Computed values

crystal & symmetry & case & theory & remark & result & experiment \\
\hline
bismuth telluride Bi2Te3 & - & isolated sheet & HSE06 & - & electron affinity 4.1 eV & - \\
TiSiO4 & Cmmm, #65 & +2% biaxial strain parallel to (001) & PBE & without LO-TO splitting & highest optical phonon frequency at Γ 792 1/cm & - \\
titanium selenide TiSe & Pnma, #62 & uniaxial strain ∥ [100]: +2.4%, transverse dimensions constant & SevenNet-0 (machine-learned potential) & - & E_strained − E_unstrained 4.472 meV/atom; tension-positive uniaxial stress 3.433 GPa & - \\
NbWTe4 & P-6m2 & - & vdW-DF-cx & - & formation enthalpy -0.2 eV per atom & - \\
Cs4N3Cl3 & Cm & - & PBEsol & - & formation enthalpy -0.9 eV per atom & - \\
calcium mercury germanide Ca2Hg3Ge & R-3m, #166 & - & r2SCAN & doubtful: it includes the strain energy of another functional's geometry & formation enthalpy -0.3 eV per atom & - \\
Li2AsBiO6 & R3, #146 & - & r2SCAN+rVV10 & - & atomic volume 11 Å³ per atom & - \\
Ti4SeS7 & - & isolated sheet, uniaxial strain of +1.5% parallel to the shortest primitive vector, no Poisson relaxation & GFN1-xTB (tight binding) & doubtful: the cells may differ in a second way, such as a distortion that only some of them made, so their differences needn't come from the stated change & computed electronic band gap 0.4 eV & - \\
Pd2GeSi & Pmc21 & +2% uniaxial strain along [001] & PBEsol & - & atomic volume 15 Å³ per atom & - \\
CeLaZn4 & Imm2 & -0.75% biaxial strain in the (001) plane & PBEsol & - & atomic volume 20 Å³ per atom & - \\
tantalum cobalt nickel silicide Ta2CoNiSi2 & R3m, #160 & - & PBE & - & computed electronic band gap 0.0 eV & - \\
strontium hafnium ruthenium oxide Sr2HfRuO6 & I4/m, #87 & - & r2SCAN+rVV10 & - & density of states within about 0.2 eV of the Fermi energy 0.285 states/eV per atom; spin polarisation near the Fermi level -100 %; largest atomic spin magnetic moment 1.479 μB & - \\
GeSi3O8 & P-4, #81 & +1% biaxial strain parallel to (001) & HSE06@PBE & - & computed electronic band gap 7.2 eV & - \\
V2OSeI2 & P4mm, #99 & - & LDA & doubtful: it includes the strain energy of another functional's geometry & formation enthalpy -1.1 eV per atom & - \\
TiWAl6 intermetallic & C2/m, #12 & +3% strain applied along the [010] axis & LAK & - & density of states within about 0.2 eV of the Fermi energy 0.210 states/eV per atom & - \\
scandium aluminum oxide ScAl3O6 & R3, #146 & - & r2SCAN & - & direction-averaged hole mass mh (harmonic mean) 1.201 m₀ & - \\
In4AsSb3 & Cmmm, #65 & - & PBEsol & - & formation enthalpy 0.1 eV per atom & - \\
anatase-type SnO2 & - & -1% strain applied along the [110] axis & PBEsol & - & E_strained − E_unstrained 0.527 meV/atom; tension-positive uniaxial stress -1.110 GPa & - \\
indium gallium phosphide In3GaP4 & Cm, #8 & -1.5% biaxial strain parallel to (001) & PBE & - & direction-averaged hole mass mh (harmonic mean) 0.161 m₀; E_strained − E_unstrained 4.183 meV/atom; mean biaxial stress (tension positive) -1.779 GPa & - \\
Te2MoO9 & P-3m1, #164 & P = 3 GPa & PBEsol & doubtful & direction-averaged hole mass mh (harmonic mean) 1.255 m₀ & - \\
tantalum niobium nitride TaNbN & Cm, #8 & +1.5% biaxial strain parallel to (001) & PET-OMAD-S (machine-learned potential) & - & E_strained − E_unstrained 6.233 meV/atom; mean biaxial stress (tension positive) 5.014 GPa & - \\
Na2AgI3 & P-3m1 & +1.6% biaxial strain in the (0001) plane & PBEsol & - & E_strained − E_unstrained 1.581 meV/atom; mean biaxial stress (tension positive) 0.549 GPa & - \\
scandium aluminum nitride Sc2AlN3 & P-3m1, #164 & - & PBE & - & computed electronic band gap 0.4 eV & - \\
gallium aluminum arsenide GaAl2As3 & P3m1, #156 & -0.8% strain applied along the [1-100] axis & LDA & - & electron band mass 0.08 m₀ & - \\
NiFe & R-3m & - & PBEsol & - & atomic volume 11 Å³ per atom & NiFe (P4/mmm): volume 11.49 Å³/atom (diffraction) \\
NaSnN & P63mc & -2% uniaxial strain along [0001] & HSE06@PBE & - & computed electronic band gap 1.8 eV & - \\
cubic perovskite SrZrO3 & - & - & GW (G0W0 from LDA) & - & computed direct gap Eg,dir 5.516 eV & - \\
hcp Mg & P63/mmc, #194 & - & r2SCAN & - & frequency of the lowest Γ-point optical mode (negative values denote imaginary frequencies) 137.6 1/cm & - \\
Ge3Sn & R3m, #160 & -1.5% strain applied along the [11-20] axis & SevenNet-l3i5 (machine-learned potential) & - & E_strained − E_unstrained 1.028 meV/atom; tension-positive uniaxial stress -0.842 GPa & - \\
Mg2SSe & P3m1 & - & PBEsol & - & theoretical density 2.728 g/cm^3; ⟨dNN⟩ 2.488 angstrom; cell length a 4.101 angstrom; unit-cell parameter c 20.01 angstrom; Mg-site bond length averaged over the 4 nearest neighbours 2.509 angstrom & - \\
BiSbS3 & - & isolated sheet & PBEsol & - & electron affinity 4.4 eV & - \\
HfTiW4 intermetallic & F-43m, #216 & - & r2SCAN & - & density of states within about 0.2 eV of the Fermi energy 0.378 states/eV per atom & - \\